DFT results

## ZrRuFeSn (F-43m)
HSEsol results
computed band gap: 1.19 eV

## CuAg (P6/mmm), on the lattice of CuIn
r2SCAN+D3(BJ)-ATM results
computed band gap: 0.00 eV

## Al1 In1 N4 Sc2 (Cmmm)
mTASK results
computed band gap: 1.98 eV

## Au5 V1 (P2/m), +0.75% biaxial strain in the (001) plane
HSEsol results
computed band gap: 0.00 eV

## Cu2CdSnTe4 (I-42m)
PBE0-1/3+SOC results
computed band gap: 1.48 eV

## Ge4 S1 Se4 Sn1 (R3m), -2% uniaxial strain along [0001]
r²SCAN results
computed band gap: 0.48 eV

## Cd3 Hg1 S2 Se2 (Pmm2), on the lattice of HgMg3S2Se2
PBE0 results
computed band gap: 2.01 eV

## MgPb5SSe5 (P2/m), +4.5% biaxial strain in the (001) plane
WC results
computed band gap: 0.22 eV

## LaSeF (Cmcm)
rev-vdW-DF2 results
computed band gap: 2.66 eV
measured: LaSeF (P4/nmm): band gap = 2.2 eV

## C1 N1 Ta2 V2 (P3̄m1)
HSE results
computed band gap: 0.00 eV

## Cd2 Mg1 Se2 Te1 (Cm)
GW (G0W0@PBEsol) results
computed band gap: 1.57 eV

## KBa2SbO5 (Immm)
HSE results
computed band gap: 4.24 eV

## Cu4 La4 O4 S1 Se3 (P4mm)
HSE results
computed band gap: 2.72 eV

## As2 Cu1 Mg1 Y1 (Cm)
HSE12+SOC results
computed band gap: 0.99 eV

## double perovskite Ba₂ScNbO₆ (Fm3̄m)
LDA results
computed band gap: 2.68 eV

## As1 Ga1 Ni5 (P4/mmm)
AM05 results
computed band gap: 0.00 eV

## ordered In₁.₅Ga₀.₅Te₃ (R3)
GGA-PBEsol results
computed band gap: 0.00 eV

## NaAlTe2 (C2)
HSE results
computed band gap: 2.94 eV

## Fe3 Ge2 Sn1 (P6/mmm)
MS0 results
computed band gap: 0.00 eV

## Hf2 Mn1 Pd1 (Fm3̄m)
vdW-DF-cx results
computed band gap: 0.00 eV

## Mo1 P2 (C2/m), -1.5% biaxial strain in the (001) plane
HISS results
computed band gap: 0.00 eV
measured: unstrained Mo1 P2 (orthorhombic Cmc21): band gap = 0 eV (metallic, no gap)

## Al1 Nb1 O4 (P2/c), +2% biaxial strain in the (100) plane
SCAN0 results
computed band gap: 5.66 eV

## Al3 Pt1 Rh1 Ru1 (Amm2), +1.5% biaxial strain in the (001) plane
GGA-PBEsol results
computed band gap: 0.00 eV

## Ga3AlP2As2 (Fmm2)
r2SCAN+D3(BJ)-ATM results
computed band gap: 1.57 eV